BeK4P2 [R-3m] was studied in DFT (PBEsol), where its cell volume per atom equals 31.3 Å³ per atom. In experiments on it, the volume is 32.36 Å³/atom (diffraction).
Au2RhTa [P4/mmm] was studied in r2SCAN meta-GGA, where its cell volume per atom equals 16.4 Å³ per atom.
Li2TlGaSe4 [I-4] was studied in r2SCAN meta-GGA, where its cell volume per atom equals 25.3 Å³ per atom.
Within r2SCAN meta-GGA, LiMgCa [I4mm] is found to have a cell volume per atom of 27.7 Å³ per atom.
NbN (niobium(III) nitride) [Cm] was studied in DFT (PBEsol), where its cell volume per atom equals 11.7 Å³ per atom. In experiments on NbN (Fm-3m), the volume is 10.52 Å³/atom (diffraction).
CuAgIn4Sn4 [Amm2] was studied in vdW-DF, where its cell volume per atom equals 27.4 Å³ per atom.
Within DFT (PBEsol), BC8 elemental silicon is found to have a cell volume per atom of 18.0 Å³ per atom. Experiment gives it a volume of 18.26 Å³/atom (diffraction).
Within DFT (PBEsol), La4O [Pm-3m] is found to have a cell volume per atom of 26.5 Å³ per atom.
BiLa6Se12 [R-3] was studied in HISS, where its cell volume per atom equals 31.2 Å³ per atom.
Within r2SCAN meta-GGA, half-Heusler titanium cobalt antimonide [F-43m] (biaxially strained by +0.8% in the (001) plane) is found to have a cell volume per atom of 16.9 Å³ per atom.
Nb5Ag [Cmmm] (+3% uniaxial strain along [100]) was studied in DFT (PBEsol), where its cell volume per atom equals 17.6 Å³ per atom.
Li2BeBr4 [I-42m] was studied in r2SCAN meta-GGA, where its cell volume per atom equals 26.3 Å³ per atom.
Within GFN1-xTB (tight binding), Al2GaP3 [Imm2] (biaxially strained by +1% in the (001) plane) is found to have a cell volume per atom of 22.0 Å³ per atom.
Within r²SCAN+SOC, Ta2V [I4/mmm] is found to have a cell volume per atom of 16.5 Å³ per atom.
Pb4SrS5 [Immm] was studied in DFT (PBEsol), where its cell volume per atom equals 25.9 Å³ per atom.
Within rigid-ion Morse (force field), Sn3GeO8 [R-3] is found to have a cell volume per atom of 10.5 Å³ per atom.
Ba2Te2SeS3 [Fmm2] was studied in HSE06 hybrid DFT, where its cell volume per atom equals 29.2 Å³ per atom.
NiSe2 (nickel diselenide) [P-3m1] was studied in rVV10, where its cell volume per atom equals 19.0 Å³ per atom. When NiSe2 (Pa-3) is measured, the volume is 17.67 Å³/atom (diffraction).
Within r2SCAN meta-GGA, NbLaBa2O6 [C2/m] (uniaxial [100] strain of +2%) is found to have a cell volume per atom of 16.3 Å³ per atom. As measured, unstrained NbLaBa2O6 (C2/m) has a volume of 16.10 Å³/atom (diffraction).
IrTaSi [F-43m] (uniaxial [111] strain of -3%) was studied in PET-MAD-S 1.6 (machine-learned potential), where its cell volume per atom equals 17.2 Å³ per atom. In the lab, unstrained IrTaSi (Pnma) shows a volume of 14.64 Å³/atom (diffraction).
Within PET-OMAD-S (machine-learned potential), B2 ScPt [Pm-3m] is found to have a cell volume per atom of 17.3 Å³ per atom. In the lab, it shows a volume of 17.48 Å³/atom (diffraction).
CdTi4C2P [P-6m2] was studied in HISS, where its cell volume per atom equals 13.5 Å³ per atom.
Within DFT (PBEsol), Nb3Ta2CN4 [P3m1] is found to have a cell volume per atom of 10.8 Å³ per atom.
Within HSE06 hybrid DFT, Ca2SnO4 (dicalcium stannate) [I4/mmm] is found to have a cell volume per atom of 13.7 Å³ per atom. In the lab, Ca2SnO4 (Pbam) shows a volume of 13.02 Å³/atom (diffraction).